{"formula": "monoclinic Ba₆Sc₂Ga₄O₁₅", "sg": "Cc, #9", "xc": "r²SCAN", "volume [Å³ per atom]": 15.2}
{"formula": "tetragonal Ta₃MnRu₄", "sg": "P4/mmm, #123", "xc": "r²SCAN", "magnetic moment [μB per atom]": 0.62}
{"formula": "La2MoO6", "sg": "I41/acd", "case": "(116) surface", "xc": "r²SCAN", "ionization energy [eV]": 6.33}
{"formula": "cubic VMnCoGa", "sg": "P-43m, #215", "xc": "r²SCAN", "shear modulus [GPa]": 97, "Young's modulus [GPa]": 217}
{"formula": "tetragonal Sr₁₆Rh₈Ta₇NbO₄₈ (001)", "sg": "I4/m, #87", "xc": "r²SCAN", "surface energy [J/m²]": 1.41}
{"formula": "cubic SrSiO₃", "sg": "Pm-3m, #221", "case": "sodium on the strontium site", "xc": "r2SCAN, against HSE06's band edges", "defect's acceptor level, above the valence-band top [eV]": 0.54, "defect's deepest level, from the nearer band edge [eV]": 0.54}
{"formula": "tetragonal Mn₄OF₆", "sg": "P4₂/nmc, #137", "xc": "r2SCAN+U", "magnetic moment [μB per atom]": 0.00}
{"formula": "monoclinic BiTeSe₄", "sg": "P2/m, #10", "xc": "optB86b-vdW", "volume [Å³ per atom]": 27.5}
{"formula": "orthorhombic Li₂VO₃", "sg": "Cmcm, #63", "case": "element: O", "xc": "r2SCAN+U", "energy of a vacancy of O in a face [eV]": 5.48}
{"formula": "orthorhombic Ru₂Ir", "sg": "Cmcm, #63", "xc": "r²SCAN", "formation energy [eV per atom]": -0.06}
{"formula": "orthorhombic Cs₂Au₃Bi₅ (100)", "sg": "Ibam, #72", "xc": "r2SCAN+rVV10", "work function [eV]": 2.07}
{"formula": "cubic CaY₂O₄", "sg": "Fd-3m, #227", "xc": "r²SCAN", "electronic permittivity by r2SCAN": 3.47}
{"formula": "B-Ta₂O₅", "sg": "C2/c, #15", "xc": "HSE06", "calculated least direct gap [eV]": 4.94, "calculated band gap with spin-orbit coupling [eV]": 4.70, "measured": "Ta2O5 (Amm2): band gap 4.0 eV (powder, diffuse reflectance); Ta2O5 (phase not stated): band gap 3.9 eV"}
{"formula": "HoH2Cl", "sg": "R-3m", "xc": "r2SCAN+rVV10", "density [g/cm³]": 6.00, "energy above competing phases [meV/atom]": -20}
{"formula": "orthorhombic Sn₃GeO₈", "sg": "Immm, #71", "xc": "r²SCAN", "formation energy [eV per atom]": -1.82}
{"formula": "tetragonal Pr₂₄Mg₇Mo", "sg": "P4/mmm, #123", "xc": "r²SCAN", "volume [Å³ per atom]": 32.2}